Computed values

Co4 Fe4 Ni1 Pt1 in Amm2, #38 was studied in DFT (PBEsol), where its V/N equals 11.3 Å3/atom.
Ba1 Ge1 Pd1 Si2 in I4mm, #107 was studied in MACE-MPA-0 (machine-learned potential), where its V/N equals 21.0 Å3/atom.
scandium monogermanide in Pnma, #62 was studied in DFT (r2SCAN), where its V/N equals 19.0 Å3/atom.
Ba3 O2 S3 Si1 in Cmm2, #35 was studied in SevenNet-0+D3(BJ) (machine-learned potential), where its V/N equals 25.3 Å3/atom.
ZnPbSe2 in P4/mmm was studied in DFT (PBEsol), where its V/N equals 23.7 Å3/atom.
SrNbNO2 in I4cm was studied in DFT (PBEsol), where its V/N equals 13.1 Å3/atom.
Co1 Pd1 Pt4 in P4/mmm, #123 was studied in EAM (force field), where its V/N equals 14.2 Å3/atom.
Cd2 Mg1 S3 in Cmc21, #36 was studied in DFT (r2SCAN), where its V/N equals 24.4 Å3/atom.
Within vdW-DF-C09, Ag1 As1 Li2 S4 in I-42m, #121 is found to have a V/N of 20.8 Å3/atom.
RhPSe in P213 was studied in DFT (PBEsol), where its V/N equals 16.2 Å3/atom.
Co1 Ge1 Ni1 in P-62m, #189 was studied in DFT (PBEsol), where its V/N equals 11.4 Å3/atom.
Within DFT (r2SCAN), Ga5 Ru2 Sr1 in C2/m, #12 is found to have a V/N of 18.6 Å3/atom.
Within DFT (PBEsol), Co5 Si3 in Cmmm, #65 is found to have a V/N of 10.2 Å3/atom.
Within rVV10, Bi1 Cl1 Te1 in Cmc21, #36 is found to have a V/N of 33.6 Å3/atom.
Au1 Pd1 Ti4 in P4/mmm, #123 was studied in PET-OMat-S (machine-learned potential), where its V/N equals 16.7 Å3/atom.
Ag3 Rb1 Te2 in C2/m, #12 was studied in MACE-MPA-0 (machine-learned potential), where its V/N equals 38.3 Å3/atom.
Mg4 Pb1 Pd6 Sn1 in C2/m, #12 was studied in PET-OMAD-S (machine-learned potential), where its V/N equals 16.5 Å3/atom.
In the lab, BaSnO3 (Pm-3m) shows a volume of 13.87 Å³/atom (diffraction). cubic barium metastannate in Pm-3m, #221 was studied in r2SCAN+SOC, where its V/N equals 14.1 Å3/atom.
Within PET-MAD-S 1.6 (machine-learned potential), ordered Mo0.5W2.5Al4 in Cmmm, #65 is found to have a V/N of 15.3 Å3/atom.
Within rev-vdW-DF2, Pt2 S1 Se4 Ta1 Te1 in Cm, #8 is found to have a V/N of 22.0 Å3/atom.
Within DFT (r2SCAN), Cr1 Ga1 Ta5 V1 in Pmm2, #25 (remark: doubtful) is found to have a V/N of 16.6 Å3/atom.
Al1 Au2 Ca1 in R-3m, #166 was studied in r2SCAN+D3(BJ)-ATM, where its V/N equals 21.2 Å3/atom.
Co1 Hf1 Ir1 Zr1 in F-43m, #216 was studied in SevenNet-l3i5 (machine-learned potential) (remark: not the ground state), where its V/N equals 17.2 Å3/atom.
Within DFT (PBEsol), MoIr3Al2 in P4/mmm is found to have a V/N of 13.7 Å3/atom.